KInS2 [C2/c] | HSE06 hybrid DFT | calculated minimum vertical gap between the valence and conduction bands: 3.20 eV
tetragonal bismuth oxyiodide | LAK | ΔH_f: -1.00 eV atom⁻¹
barium manganite [P63mc] | r²SCAN+D3 (remark: without LO-TO splitting) | ω_max(Γ): 679 cm^-1; vs measured: highest zone-centre phonon = 660 cm⁻¹ (single crystal, 295 K, Raman)
perovskite neodymium scandate | HSE06+D3 (remark: 4f levels left out) | calculated minimum vertical gap between the valence and conduction bands: 6.23 eV; vs measured: NdScO3 (Pnma): optical gap = 5.52 eV (extrapolated as a direct edge, at an unstated temperature, by spectroscopic ellipsometry, on a film)
BaTiSi3O9 [P-6c2] | DFT-LDA | elastic modulus C33: 228 GPa | elastic modulus C44: 58.6 GPa | elastic modulus C66: 61.1 GPa
cubic Laves phase lanthanum dialuminide | MS2 | lattice parameter a: 8.078 Å; vs measured: a = 8.149 Å (powder XRD)
YbFe2O4 [R-3m] | r²SCAN+D3 (remark: in its own antiferromagnetic order) | net spin moment: 0.00 μB per atom
K2Ca(CO3)2 [R-3m] | B3LYP | ΔH_f: -2.16 eV atom⁻¹
rock-salt YbS [Fm-3m] | optB88-vdW (remark: without LO-TO splitting) | ω_max(Γ): 222 cm^-1; vs measured: zone-centre TO phonon = 203 cm⁻¹ (77 K, IR)
pyrochlore yttrium dititanate | HSE06+D3 (remark: the highest polar mode's) | long-wavelength transverse optical (TO) phonon frequency: 567 cm^-1
cerium dialuminide [Fd-3m] | r2SCAN meta-GGA | net spin moment: 0.39 μB per atom
B3 beryllium telluride, single point on the r2SCAN geometry | an optimally tuned hybrid with spin-orbit coupling | calculated VBM–CBM gap: 2.82 eV; vs measured: band gap = 2.8 eV (zinc blende, 300 K, indirect, optical reflection)
Sc3CrO6 [R-3] | r²SCAN+U (remark: the highest of several in any direction; with HSE06's ε∞) | zone-centre longitudinal optic mode frequency: 756 cm^-1
zincite (zinc oxide) | HSE06 hybrid DFT | highest Γ phonon frequency (with NAC): 586 cm^-1; vs measured: zone-centre LO phonon = 591 cm⁻¹ (wurtzite, E1, bulk, Raman spectroscopy)
NaAsS2 [P21/c] | vdW-DF3-opt2 | ΔH_f: -0.65 eV atom⁻¹
Ba2YGaTe5 [Cmc21] | r²SCANh | calculated VBM–CBM gap: 1.25 eV; vs measured: band gap = 1.08 eV (powder, diffuse reflectance)
melonite (nickel ditelluride) | rev-vdW-DF2 | cell volume per atom: 22.7 Å³/atom; vs measured: volume = 22.94 Å³/atom (diffraction)
1T-hafnium ditelluride [P-3m1] | optB86b-vdW | ΔH_f: -0.82 eV atom⁻¹
forsterite (Mg2SiO4) [Pnma] | SCAN | cell volume per atom: 10.2 Å³/atom; vs measured: volume = 10.37 Å³/atom (diffraction)
siderite (FeCO3) [R-3c] | r²SCAN+rVV10 | elastic modulus C33: 150 GPa | elastic modulus C44: 44.0 GPa | elastic modulus C66: 56.3 GPa; vs measured: C33 = 125 GPa (by Brillouin spectroscopy), C44 = 41 GPa (by Brillouin spectroscopy), C66 = 59 GPa (give or take 3, by Brillouin spectroscopy)
Li2PbGeS4 [I-42m] | HSE06+D3 | ΔH_f: -0.96 eV atom⁻¹
Tl3TaS4 [I-43m], on the r2SCAN+rVV10 structure | DD-r²SCANH with spin-orbit coupling | calculated VBM–CBM gap: 3.07 eV; vs measured: band gap = 2.6 eV
orthorhombic iron disilicide | BLYP | local spin moment on Fe: 0.00 Bohr magnetons
HfRh3 [Pm-3m] | DFT (PBEsol) | cell volume per atom: 14.8 Å³/atom; vs measured: volume = 14.96 Å³/atom (diffraction)
LiYbW2O8 [P2/c] | BLYP (remark: in its own antiferromagnetic order) | net spin moment: 0.00 μB per atom
RbInS2 [C2/c] | revPBE+D3 | lattice parameter a: 11.078 Å | cell parameter along the b axis: 11.077 Å | unit-cell edge length c: 15.774 Å | beta: 100.10 °; vs measured: a = 11.065, b = 11.064, c = 15.58 Å (single crystal, 153 K, single-crystal X-ray diffraction, on the paper's own axes)
SrMgF4 [P21], on the r2SCAN structure | CAM-B3LYP | calculated VBM–CBM gap: 12.31 eV
CsNbB2O6 [Pmn21], single point on the r2SCAN geometry | PBEsol-1/2 | calculated minimum vertical gap between the valence and conduction bands: 5.24 eV
zinc-blende indium antimonide [F-43m] | DFT (PBEsol) | cell volume per atom: 34.6 Å³/atom; vs measured: volume = 33.98 Å³/atom (diffraction)
tiemannite (mercury selenide) | RPBE | sound velocity, longitudinal: 2.74 km s⁻¹ | transverse sound velocity v_t: 1.38 km s⁻¹ | Debye temperature: 142 K; vs measured: Debye temperature = 152 K (zinc blende, from elastic constants)
1T-TiSe2 [P-3m1] | optB88-vdW | isotropic shear modulus: 23.6 GPa | orientation-averaged Young's modulus: 58.1 GPa | isotropic Poisson ratio ν: 0.234 | elastic modulus C11: 110 GPa | elastic modulus C12: 25.3 GPa | elastic modulus C13: 15.4 GPa; vs measured: C11 = 120 GPa (trigonal, single crystal, inelastic neutron scattering), C12 = 42 GPa (trigonal, single crystal, inelastic neutron scattering)
molybdenum [Im-3m] | HSE06 hybrid DFT | Debye temperature: 501 K; vs measured: Debye temperature = 474 K (from the elastic constants, on a single crystal)